DFT results

When kesterite Cu2BeSnS4 is calculated with r2SCAN, the calculated energy band gap is 0.88 eV.
When Mg10Mn3O16 (No. 47) is calculated with r²SCAN+U (remark: the magnetic order is undecided), the maximum magnetic moment on an individual atom is 2.68 μ_B, the Js is 0.12 T and the ferromagnetic stabilization energy relative to the lowest competing magnetic order is -1 meV per magnetic atom.
We ran r2SCAN on Ca7AgZn8O16(101) (No. 6) (remark: may be polar) and found that its surface energy σ is 0.99 J/m^2.
We ran r²SCAN+rVV10 on ZnIn3Al3SnN8 (No. 1) and found that its E_form is -0.70 eV per atom.
When GaAlS3 (No. 36) is calculated with HSE06, the calculated energy band gap is 3.50 eV.
When AgNbO3 (R-3) is calculated with r2SCAN, the average volume per atom is 13.5 Å^3/atom. As measured, AgNbO3 (Pbcm) has a volume of 12.15 Å³/atom (292 K, diffraction).
When Ta26C27(100) (No. 225) (slab: large) is calculated with r2SCAN, the fluorine adsorption energy calculated with the r²SCAN functional is -1.62 eV.
We ran r2SCAN on W2AlSi3(110) (No. 99) and found that its surface energy σ is 2.35 J/m^2.
When SrAl2O4 (No. 62) is calculated with r2SCAN, the net spin moment is 0.00 μ_B/atom.
When Sc2Zr2GeS8 (No. 12) is calculated with r2SCAN, the calculated energy band gap is 0.83 eV.
We ran DD-r²SCANH with spin-orbit coupling on Ta3O7Br (No. 63) and found that its energy by which the lowest direct gap exceeds the band gap with the DD-r2SCANH functional is 0.00 eV.
We ran r2SCAN on ThMgCu (No. 189) and found that its average volume per atom is 22.1 Å^3/atom.